Simulation summary

ZnCdGeO₄ [Pmma, #51] was studied in DFT-PBE, where its V/N equals 12.2 Å³ per atom.

Within PBE+D3(BJ), SnMoS4 [Cm] is found to have a V/N of 19.5 Å³ per atom.

iron orthoniobate (FeNbO₄) [Cmmm, #65] was studied in SevenNet-0 (machine-learned potential) (remark: not the ground state), where its V/N equals 11.6 Å³ per atom. Experiment gives FeNbO4 (P2/c) a volume of 10.82 Å³/atom (diffraction).

ordered Zn₀.₅Hg₀.₅Te [P-4m2, #115] was studied in DFT-r2SCAN, where its V/N equals 31.8 Å³ per atom.

Within PBE+D3(BJ), ordered GaSe₀.₅S₀.₅ [P3m1, #156] is found to have a V/N of 23.1 Å³ per atom.

HgZn₅S₄Se₂ [Cm, #8] was studied in DFT-PBEsol, where its V/N equals 21.1 Å³ per atom.

Within PBEsol+D3(BJ), BiSbSe2Te [R3m] is found to have a V/N of 27.2 Å³ per atom.

Within DFT-PBEsol, Pb₃Sn₉O₁₆ [C222, #21] is found to have a V/N of 17.4 Å³ per atom.

Within DFT-PBE, ordered Sn₀.₃₇₅Si₀.₆₂₅ [P-43m, #215] is found to have a V/N of 25.8 Å³ per atom.

Within MACE-MPA-0+D3(BJ) (machine-learned potential), Ba2SnPbO6 [P4/mmm] is found to have a V/N of 15.3 Å³ per atom.

Within DFT-PBEsol, rock-salt aluminium antimonide [Fm-3m, #225] is found to have a V/N of 23.1 Å³ per atom. In the lab, AlSb (F-43m) shows a volume of 28.86 Å³/atom (diffraction).

Within DFT-r2SCAN, InYN₂ [P4/mmm, #123] is found to have a V/N of 13.8 Å³ per atom.

CuSi₂N₃ [Cmc2₁, #36] was studied in PET-MAD-S 1.6 (machine-learned potential), where its V/N equals 10.4 Å³ per atom.

Within AM05, AlInO₃ [R3c, #161] is found to have a V/N of 10.3 Å³ per atom.

SnZrS₂Se₂ [Pm, #6] was studied in PBE+D3(BJ), where its V/N equals 23.9 Å³ per atom.

In3Al3P3SbAs2 [P31m] was studied in DFT (LDA), where its V/N equals 24.4 Å³ per atom.

MnFeTa2O8 [Cm] was studied in DFT-PBE, where its V/N equals 13.0 Å³ per atom.

Fe3Ni2 [Immm] was studied in MEAM (force field) (remark: doubtful: it relaxed to a cell whose proportions differ from the given one's by over 8%), where its V/N equals 11.6 Å³ per atom.

Within PET-MAD-S 1.6+D3(BJ) (machine-learned potential), BiSbTe₃ [C2/m, #12] is found to have a V/N of 34.0 Å³ per atom.

Sn₈AuPd [C222, #21] was studied in DFT-r2SCAN, where its V/N equals 24.8 Å³ per atom.

Co₂KSbAs [I4mm, #107] was studied in SevenNet-0 (machine-learned potential), where its V/N equals 21.7 Å³ per atom.

face-centered cubic scandium was studied in DFT-PBEsol, where its V/N equals 23.5 Å³ per atom. As measured, it has a volume of 23.41 Å³/atom (diffraction).

Cu₄Pt [R-3m, #166] was studied in DFT (LDA), where its V/N equals 11.9 Å³ per atom.

TiTa [Pm-3m, #221] was studied in DFT (LDA), where its V/N equals 16.3 Å³ per atom.

Within MACE-MPA-0 (machine-learned potential), ordered PbS₀.₂₅Se₀.₂₅Te₀.₅ [P-1, #2] is found to have a V/N of 32.0 Å³ per atom.

Within DFT (LDA), CdPSe₃ [R-3, #148] is found to have a V/N of 23.0 Å³ per atom.

Within DFT (LDA), Ge₂Bi₂S₅ [Cm, #8] is found to have a V/N of 23.4 Å³ per atom.

Within SevenNet-l3i5 (machine-learned potential), ordered Na₀.₇₅Li₀.₂₅NbO₃ [R3, #146] is found to have a V/N of 13.0 Å³ per atom.

ordered Na₀.₂₅Li₀.₇₅H₂OCl [C2/m, #12] was studied in SevenNet-0 (machine-learned potential), where its V/N equals 12.3 Å³ per atom.

Within DFT (LDA), TaHfN₂ [P-6m2, #187] is found to have a V/N of 10.6 Å³ per atom.

Within DFT-PBEsol, cubic strontium hafnium oxide is found to have a V/N of 13.7 Å³ per atom.

GaInAsSb [R3m] was studied in DFT-PBEsol, where its V/N equals 28.4 Å³ per atom.